DFT results

CuBi2MnO6 (space group C2/m); PBEsol (remark: not the ground state); largest local magnetic moment (spin contribution) 2.487 μB
delta-AuSn (space group P63/mmc); r2SCAN (remark: without LO-TO splitting); highest Γ-point phonon frequency 158 cm⁻¹
RbLiCdSe2 (space group I-4m2); r2SCAN; calculated band-gap energy 2.06 eV
Hg4ZnS2Se3 (space group Imm2); Stillinger-Weber (force field); incompressibility 61 GPa
Mg2ScWS3O3 (space group P1); r2SCAN+D3(BJ)-ATM; volume per atom 15.6 Å³/atom
dilead trioxide (Pb2O3) (space group P21/c), +2% uniaxial strain along [100]; LDA; calculated Eg (direct) 1.164 eV
Pt2PdAl (space group Fmmm); PBEsol; formation energy from the elements -0.70 eV atom⁻¹
SrCaHf2O6 (space group Imm2); PBEsol (remark: without LO-TO splitting); highest Γ-point phonon frequency 802 cm⁻¹
CuBaF3 (space group Pm-3m); PBEsol; volume per atom 14.7 Å³/atom
BiIn3Se6 (space group Pm); r2SCAN+D3(BJ); mean distance between the indium site and the 6 closest atoms 2.846 angstrom
Ru2Pt3 (space group R-3m); r2SCAN; N(E) within ~0.2 eV of EF 0.994 states/eV per atom
BaCuSi2P3 (space group P21/m); HSE06; calculated Eg (direct) 1.826 eV
L21 MnPd2In; LDA; net spin moment 0.99 μ_B/atom
aluminium thiophosphate (AlPS4) (space group I-4); LDA; volume per atom 20.8 Å³/atom [measured: AlPS4 (P222): volume = 23.99 Å³/atom (diffraction)]
CdSnSe2 (space group P4/mmm), on the lattice of CdHgSe2; HSE06 (remark: without LO-TO splitting); highest Γ-point phonon frequency 142 cm⁻¹
Mg6ZnS2Se5 (space group R3m); HSE06; electron effective mass m* 0.21 m0